Computed values

crystal	symmetry	system	measured	method	remark	result
rhombohedral RbS2Y	R-3m, No. 166	neutral rubidium vacancy defect (v(Rb)), periodic cell with 28 atoms	RbS2Y (R-3m): band gap 4.04 eV (doped, band edge in photoluminescence excitation)	DFT-PBEsol	-	theoretical largest eigenvalue gap in the neighborhood of the Fermi level 2.395 eV; theoretical highest occupied to lowest unoccupied eigenvalue gap 0.000 eV
4H-Cu	-	neutral copper vacancy (v(Cu)) (site 1 of 2), 36-site supercell, all Δμ = 0 relative to the elemental phases	-	rSCAN	doubtful: it includes the strain energy of another functional's geometry	E_f 1.06 eV
monoclinic AlGa2In5P8	Pm, No. 6	-	-	PET-OMAD-S (machine-learned potential)	-	formation energy from the elements -0.28 eV/atom
orthorhombic Mo2SeTe3	Pmn21, No. 31	ultrathin sheet, number of layers: 2	-	vdW-DF-cx	doubtful	E_vac − E_CBM 3.85 eV
monoclinic Se4TiZr	P2/m, No. 10	ultrathin sheet, 1 monolayer	-	PBE+D3(BJ)	doubtful	E_vac − EF 5.25 eV
PbSiC2	R3m	(11-20) surface, 8.5 Å film	-	DFT-PBEsol	-	E_vac − EF 4.46 eV
SnSb2Te4	R-3m	sheet, 1 layer	-	vdW-DF2	-	IP 5.15 eV
tetragonal Cu2Ge2La	I4/mmm, No. 139	neutral germanium vacancy defect (v(Ge)), periodic cell with 25 atoms	-	DFT-PBEsol	-	density of states within about 0.4 eV of the Fermi energy 0.356 states/eV per atom
monoclinic AlAs2Ga(010) surface	Cm, No. 8	thickness t = 7.9 Å	-	PBE+D3(BJ)	-	IP 5.22 eV
GeSi2N4	Pm	-	-	mBJ	-	theoretical band-gap energy 4.63 eV
orthorhombic As4VY(100) surface	Pmn21, No. 31	thickness t = 5.3 Å	-	PET-OMat-S (machine-learned potential)	-	specific surface energy 0.72 J/m²
trigonal MoSeTe	P-3m1, No. 164	ultrathin sheet, 1 monolayer	-	rev-vdW-DF2	doubtful	IP 5.72 eV
orthorhombic AlCl2CrO2	Pmm2, No. 25	ultrathin sheet, number of layers: 2	-	rev-vdW-DF2	-	net magnetic moment μ 0.50 μB/atom
Ga2Al2P3Cl3	-	(100) film, about 10 Å thick (on the ordered crystal's own axes), with N for the outermost P	-	HSE06@PBE	-	theoretical direct gap Eg,dir 3.043 eV
tetragonal Li2NaTe3Tl	P4/mmm, No. 123	-	-	DFT-PBEsol	doubtful	density of states within about 0.4 eV of the Fermi energy 0.407 states/eV per atom
monoclinic Ga5N2PSb2	Cm, No. 8	-	-	DFT-PBE	-	volume 19.6 Å³/atom